Computed values

10H-SiC in P3m1 | PBEsol | calculated direct gap E_g,dir 3.006 eV; vs experimental value: SiC (cubic, F-43m): smallest direct gap = 6.0 eV (300 K)
LaNbO4 in P-4m2 | GW (G0W0@PBEsol) | calculated direct gap E_g,dir 3.281 eV; vs experimental value: LaNbO4 (monoclinic fergusonite, C2/c): band gap = 4.35 eV (powder, UV-vis diffuse reflectance)
NaLi2H3 in P-3m1, uniaxial strain ε = -1% along [11-20] | HSE06 | calculated direct gap E_g,dir 4.871 eV
AlInN2 in R-3m | PBE | calculated direct gap E_g,dir 2.075 eV; vs experimental value: Al0.5In0.5N (alloy, wurtzite, P63mc): optical gap = 2.56 eV (film, sputtered on sapphire, degenerate n-type 10^20-10^21 cm-3, Burstein-Moss shifted)
Zn3TeO6 in R3 | PBE+D3(BJ) | calculated direct gap E_g,dir 1.166 eV
GeSi5 in Cm | r2SCAN | calculated direct gap E_g,dir 0.699 eV
ilmenite CdTiO3 in R-3, -2% biaxial strain in the (0001) plane | HSE06 | calculated direct gap E_g,dir 4.747 eV; vs experimental value: CdTiO3 (R-3): band gap = 4.0 eV (film, 151.04 nm, UV-Vis transmission)
zinc-blende BP in F-43m, -3% uniaxial strain along [110], other dimensions held | HSE06@PBE | calculated direct gap E_g,dir 3.832 eV; vs experimental value: BP (F-43m): smallest direct gap = 4.25 eV (film, photo- and electroreflectance)
TiWO5 in C2 | AM05 | calculated direct gap E_g,dir 2.149 eV
Cd2ZnF6 in P-3m1 | LDA (VWN) | calculated direct gap E_g,dir 3.272 eV
La4Zr3O12 in R-3 | PBEsol | calculated direct gap E_g,dir 3.938 eV
Hf3ZrS5Se3 in Pm, uniaxial strain ε = +1.5% along [100] | PBE+D3(BJ) | calculated direct gap E_g,dir 0.492 eV
SnO2 in P6222 | PBE+U | calculated direct gap E_g,dir 1.868 eV; vs experimental value: SnO2 (P42/mnm): band gap = 3.6 eV (bulk)
TiZrO4 in P-4m2, under 3 GPa | B3LYP | calculated direct gap E_g,dir 4.289 eV; vs experimental value: TiZrO4 (alloy, Pbcn) at ambient pressure: band gap = 3.65 eV (diffuse reflectance at room temperature)
rutile HfO2 | WC | calculated direct gap E_g,dir 3.830 eV; vs experimental value: HfO2 (monoclinic, P21/c): smallest direct gap = 5.61 eV (powder, 300 K, diffuse reflectance)
CdZnTe2 in P3m1 | LDA | calculated direct gap E_g,dir 0.391 eV